First-principles data

LDA (VWN) gives P-AuBr a calculated band gap of 1.36 eV.
As measured, Al0.5In0.5P (alloy, F-43m) has a smallest direct gap of 2.69 eV (film, 5 K). GW (G0W0 from PBE) predicts that AlInP₂ (space group Cm) has a calculated band gap of 2.31 eV.
When Ga0.5In0.5As (alloy, F-43m) is measured, the band gap is 0.72 eV (polycrystal, 300 K, direct, n = 5e16 to 2.5e18 cm-3, photoconductivity). TPSS gives As₂GaIn (space group R3̄m) a calculated band gap of 0.00 eV.
SCAN gives GeO₂Sn (space group Cmc2₁) a calculated band gap of 1.76 eV.
GGA-PBE predicts that Cd6S3SeTe2 (space group P3m1) (remark: doubtful: the gap is so narrow that the bands may be crossed or inverted) has a calculated band gap of 0.02 eV.
r²SCAN gives Si₄TaTi₂V (space group Pmmm) (uniaxial strain ∥ [010]: +1.5%) a calculated band gap of 0.00 eV.
LDA gives BFeNi (space group Fmmm) (biaxial ε∥ = -2%, (010) plane) a calculated band gap of 0.00 eV.
WC gives Li₂O₆SbTa (space group R3) (at p = 9 GPa) a calculated band gap of 3.22 eV.
Measurements on unstrained O2Si (quartz, P3121) find a band gap of 9.0 eV (approximate). HSE06@PBE predicts that O₂Si (space group Ama2) (biaxial ε∥ = +2%, (100) plane) has a calculated band gap of 7.38 eV.
Experiment gives unstrained OZn (hexagonal) a band gap of 3.3 eV (298 K, direct, approximate). HSE predicts that OZn (space group P4/mmm) (biaxial ε∥ = -1.2%, (001) plane) (remark: doubtful: the step to a band edge, which was taken from another method's bands, may not hold here) has a calculated band gap of 1.24 eV.
HSE gives In2AlN3 (space group Cmc21) (-0.8% biaxial strain in the (100) plane) a calculated band gap of 1.97 eV.
HSE06@PBE predicts that C₆GeSi₅ (space group P3m1) has a calculated band gap of 2.65 eV.
r²SCAN gives Sc3InAlN5 (space group Cm) (+2.4% biaxial strain in the (100) plane) a calculated band gap of 1.28 eV.
HSE06+D3(BJ)-ATM predicts that Ca₂LaNaO₁₂Ti₄ (space group P4̄2m) (biaxial ε∥ = -0.8%, (100) plane) has a calculated band gap of 3.36 eV.
LDA gives HfSSe (space group P2/m) a calculated band gap of 0.17 eV.
HSEsol predicts that a sheet of GaSbSe3 has a calculated band gap of 0.89 eV.
As measured, unstrained BaTiO3 (Pm-3m) has a band gap of 3.41 eV (thermal gap from high-temperature equilibrium conductivity (above 600 C), conductivity minimum vs PO2). WC predicts that cubic BaTiO3 (space group Pm-3m) (+3% biaxial strain in the (001) plane) has a calculated band gap of 1.55 eV.
GGA-PBEsol predicts that Al₂LaO₆Y (space group Imm2) has a calculated band gap of 4.13 eV.
r²SCAN predicts that CuRh (space group Pmma) has a calculated band gap of 0.00 eV.
r²SCAN predicts that CoF₃K (space group P4/mmm) (at p = 4.5 GPa) (remark: doubtful: the run may have ended in a false, metastable or unconverged electronic or spin state) has a calculated band gap of 0.00 eV.
Experimentally, unstrained ClNa (rock salt (B1), Fm-3m) has a band gap of 8.44 eV. GW (G0W0 from LDA) gives ClNa (space group Fm3̄m) (fixed NaBr cell) a calculated band gap of 7.48 eV.
GGA-PBE predicts that Al₂GaInSb₄ (space group P4̄m2) has a calculated band gap of 0.29 eV.
GGA-PBEsol predicts that Na2BaNBr (space group P4/mmm) (on the lattice of Na2BaNI) has a calculated band gap of 0.00 eV.
LDA predicts that BaIP (space group Cc) (biaxial ε∥ = +1.2%, (100) plane) (remark: doubtful: the gap is so narrow that the bands may be crossed or inverted) has a calculated band gap of 0.14 eV.